Calculated properties

We ran DFT (PBE) on a Bi-on-Zr substitution in HZO (P$\bar{4}$m2) (1-in-4 replacement) and found that its substitution energy is 8.1 eV.

When TlYS2 (R-3m) is calculated with HSE06@PBE, the calculated band-gap energy is 2.0 eV.

When a (110) thin film of gallium(III) arsenide (approx. thickness 8 Å, P instead of the outermost As) is calculated with DFT (PBEsol), the IP is 5.2 eV.

When SnGeSi$_{4}$O$_{12}$ (C2) is calculated with r2SCAN meta-GGA (remark: doubtful: it includes the strain energy of another functional's geometry), the ΔH$_{f}$ is -2.6 eV/atom.

We ran r2SCAN meta-GGA on a (11$\bar{2}$0)-oriented Al$_{2}$AsBi surface (R3m) (4.2-Å-thick slab) and found that its IP is 5.3 eV.

When AgAlTe2 (P3m1) is calculated with PET-MAD-S 1.6 (machine-learned potential), the cell volume per atom is 31 Å³ per atom. Measurements on AgAlTe2 (I-42d) find a volume of 29.31 Å³/atom (diffraction).

We ran HSE06@PBE on ZnMgO$_{2}$ (R3m) and found that its calculated band-gap energy is 3.5 eV. Measurements on ZnMgO2 (alloy, P63mc) find a band gap of 4.5 eV (film).

We ran DFT (PBEsol) on a P-on-N substitution in δ′-dititanium nitride (1-in-10 replacement) and found that its mean density of states in a window of roughly ±0.4 eV centred on E$_{F}$ is 0.509 states/eV per atom.

When Al$_{2}$GaAsSb$_{2}$ (P3m1) is calculated with PET-OMat-S (machine-learned potential), the C44 is 27.61 GPa, the ν$_{VRH}$ is 0.252, the Vickers hardness (empirical model) is 4.660 GPa, the polycrystalline longitudinal sound velocity is 4.601 km s⁻¹, the polycrystalline transverse sound velocity is 2.650 km s⁻¹ and the Debye temperature (elastic) is 289.1 K.

We ran AM05 on a (110)-oriented Li$_{2}$ClF surface (P4/mmm) (7.1-Å-thick slab) and found that its calculated E$_{g}$^dir is 6.692 eV.

We ran DFT (PBEsol) on a (11$\bar{2}$0)-oriented NiPdSi$_{4}$ surface (R$\bar{3}$m) (5.9-Å-thick slab) and found that its average nearest-neighbor distance is 2.351 Å, its slab thickness between the outermost nuclei is 4.203 Å and its closest atom–atom distance is 2.295 Å.

When a Nb-on-vanadium substitution in MoV$_{4}$Ta (F$\bar{4}$3m) (1-in-16 replacement) is calculated with MACE-MPA-0 (machine-learned potential), the substitution energy is 1.0 eV.

We ran DFT (PBEsol) on a (001)-oriented Zr$_{4}$HfN$_{5}$ surface (I4/m) (6.8-Å-thick slab) (remark: doubtful) and found that its mean density of states in a window of roughly ±0.2 eV centred on E$_{F}$ is 0.315 states/eV per atom.

When the (010) surface of Ge2N2O (Cmc21) (5.8 Å film) is calculated with DFT (PBE), the electron affinity (EA) is 5.0 eV.

We ran PBE+D3(BJ) on a neutral Se-on-Sn antisite defect in SnZrS$_{3}$Se (P3m1) (supercell size: 24 atoms, reference: pure elements) and found that its energy of formation is 1.8 eV.

We ran rSCAN on a (11$\bar{2}$0)-oriented ZnCdSe$_{2}$ surface (R3m) (8.4-Å-thick slab) and found that its IP is 6.1 eV.